| Crystal | Space group | Case | measured | Method | Remark | Result |
|---|---|---|---|---|---|---|
| ordered Hg0.4Cd0.6Se0.2S0.8 | I-4m2 | - | - | DFT (r2SCAN) | - | rigidity modulus 15 GPa; E-modulus 42 GPa |
| B2 YRh | Pm-3m | (211) surface | - | DFT (LDA) | - | surface energy per unit area 1.61 J/m² |
| MgZn3Te4 | P-43m | - | MgZn3Te4 (alloy, F-43m): band gap 2.4 eV (UV-vis-NIR transmittance) | hybrid DFT (HSE06) | - | calculated bandgap 2.37 eV |
| Pd3CuGa | Cmcm | (100) surface | - | DFT (r2SCAN) | - | workfunction 4.75 eV |
| WPd3 | Pmmm | - | - | DFT (r2SCAN) | - | volumetric mass density 14.04 g/cc; atomisation energy per atom 5.09 eV per atom; density of states at the Fermi energy 0.689 per eV per atom |
| La2PdO4 | Cmce | - | - | DFT (r2SCAN) | - | heat of formation -2.84 eV per atom |
| Ca4Ta2O9 | P-3c1 | - | - | G0W0 from r²SCAN | - | one-shot GW band gap 7.04 eV |
| Mg2GaPN4 | Pmn2_1 | - | - | r²SCAN+rVV10 | - | calculated bandgap 3.13 eV |
| GaTiSbO6 | P4_2nm | - | - | hybrid DFT (HSE06) | - | calculated bandgap 3.43 eV |
| PaZr2 | P-6m2 | (11-20) surface | - | r²SCAN+rVV10 | - | surface energy per unit area 1.94 J/m² |
| Li4Zr3S8 | R-3m | - | - | DFT (r2SCAN) | - | volumetric mass density 3.02 g/cc; energy relative to the most stable decomposition products 36 meV/atom; atomisation energy per atom 4.84 eV per atom |
| Y3Pd4 | R-3 | - | - | DFT (r2SCAN) | - | magnetic moment per atom 0.00 μB/atom |
| clinoenstatite-type magnesium metagermanate | - | - | highest zone-centre phonon 859 cm⁻¹ (powder, micro-Raman spectroscopy) | DFT (r2SCAN) | without LO-TO splitting | highest optical phonon frequency at Γ 858 cm^-1 |
| Li2CdCl4 | Imma | - | - | r²SCAN+rVV10 | - | magnetic moment per atom 0.00 μB/atom |
| Sc3HgN | Pm-3m | (210) surface | - | DFT (r2SCAN) | - | workfunction 3.00 eV |
| DyFe6Ge6 | Cmcm | (010) surface | - | DFT (r2SCAN) | on the DyFe2Ge2 side of (010), O next to Dy and Fe, H to Dy, Fe and Ge | EFS(H2O dissociation, adjacent fragments, r²SCAN) -0.85 eV |
| NaCl-type rubidium bromide | - | - | band gap 7.4 eV (rocksalt) | DFT (r2SCAN) | - | calculated min. direct gap 4.89 eV |
| Co4Pt5 | I4/mmm | - | - | DFT (r2SCAN) | - | heat of formation -0.10 eV per atom |
| ErMnSi | Pnma | - | - | DFT (r2SCAN) | 4f moments left out | highest magnetic moment on any atom 3.56 μ_B; spontaneous magnetization 0.00 T; magnitude of the spin polarisation P at the Fermi energy 0.00 %; energy of the lowest non-ferromagnetic order relative to the ferromagnetic state -129 meV per magnetic atom |
| CuCd2InSe4 | Cm | - | - | the study of doping limits (r²SCAN+rVV10, against HSE06's band edges) | - | n-type doping limit below the CBM -0.24 eV; p-type pinning level E_pin − E_VBM 0.29 eV |
| Ag4HgGe2S7 | Cc | - | - | DD-RSH-CAM with spin-orbit coupling | - | calculated bandgap 2.02 eV |
| CoPt4 | I4/mmm | (103) surface | - | DFT (r2SCAN) | - | surface energy per unit area 1.83 J/m² |
| Ag2HgGeTe2S2 | P1 | neutral Vac_Ag | - | DFT (r2SCAN) | - | vacancy-induced change in total magnetic moment 0.00 μ_B |
| monoclinic wolframite scandium niobate | - | - | - | r²SCAN+rVV10 | - | heat of formation -3.42 eV per atom |